Calculated properties

compound; symmetry; case; method; remark; compression modulus [GPa]; lab value
tetragonal Mo2N; -; -; optB86b-vdW; -; 312; Mo2N (phase not stated): bulk modulus = 301 GPa
paraelectric SbSI; -; -; optB88-vdW, Reuss's bound, as under hydrostatic pressure; -; 19; -
rock-salt BaSe; Fm-3m; -; PET-OMat, Reuss's bound at 300 K, on a structure that the potential relaxed and DFT didn't; -; 33; bulk modulus = 39.6 GPa (298 K, isothermal)
dolomite CaMg(CO3)2; R-3; -; AM05, Reuss's bound, as under hydrostatic pressure; -; 85; bulk modulus = 94 GPa (dolomite)
YLF (LiYF4); -; -; vdW-DF-cx; -; 82; bulk modulus = 81 GPa (Voigt average of ultrasonic elastic constants)
GdB6; Pm-3m; -; PBE+D3; -; 176; bulk modulus = 190 GPa (single crystal, 298 K, X-ray compression)
NaLiHSiB3O8; P21/c; -; HSE06+D3; -; 57; -
cubic Bi1 Gd1 Pd1; F-43m; -; revPBE+D3; -; 87; -
berndtite (SnS2); P-3m1; -; revPBE+D3, under hydrostatic pressure; -; 36; bulk modulus = 29 GPa (berndtite, single crystal, linear P-V fit to 5 GPa, static compression)
beryl (Be3Al2Si6O18); -; -; r2SCAN+D3; -; 188; bulk modulus = 181 GPa (beryl, single crystal, 298 K, adiabatic)
KAl3(SO4)2(OH)6; R-3m; -; rev-vdW-DF2, Reuss's bound, as under hydrostatic pressure; -; 58; -
ZB GaAs; -; -; BLYP; -; 50; bulk modulus = 75 GPa (cubic)
dimorphite (As4S3); -; -; r2SCAN0; -; 5; bulk modulus = 17 GPa (dimorphite, isothermal, static compression)
cubic perovskite RbCaF3; -; on the r2SCAN structure; AFQMC, under hydrostatic pressure; in a supercell of 5 atoms, carried to the infinite crystal by the RPA; 54; bulk modulus = 50.33 GPa (perovskite, 298 K, adiabatic, ultrasonic pulse)
galena (PbS); Fm-3m; -; LAK; -; 53; bulk modulus = 62.8 GPa (rocksalt (B1))
orthorhombic B2 Bi2 O7 Zn1; Pba2; -; SCAN; -; 107; -
α-Ti; P6_3/mmc; -; DFT (LDA); -; 127; bulk modulus = 105 GPa
face-centered cubic Ag; -; -; r2SCAN+D3; -; 113; bulk modulus = 103.6 GPa
cubic BAs; -; -; revPBE; -; 126; bulk modulus = 142 GPa (cubic, single crystal)
ilmenite FeTiO3; R-3; -; revPBE+D3, under hydrostatic pressure; -; 187; bulk modulus = 177 GPa (ilmenite, single crystal, isothermal, K' assumed 4, diamond anvil cell XRD)
wurtzite InN; P63mc; -; r2SCAN+D4; -; 143; bulk modulus = 125.5 GPa (wurtzite, fitted with unusually high pressure derivative 12.7, angle-dispersive X-ray diffraction)
antifluorite Be2B; -; -; PBEsol, Reuss's bound at 300 K, on the crystal relaxed again in that; -; 140; bulk modulus = 126 GPa (ceramic, ultrasonic velocity)
α-MoSi2; I4/mmm; -; PET-OMAD, Reuss's bound at 300 K, on a structure that the potential relaxed and DFT didn't; -; 193; bulk modulus = 193.5 GPa (tetragonal, sample density 6.041 g/cm3, about 97% dense)
tetragonal Mn3 O4; I4_1/amd; -; vdW-DF2, Reuss's bound, as under hydrostatic pressure; -; 105; bulk modulus = 132.6 GPa (synchrotron X-ray diffraction to 7.2 GPa)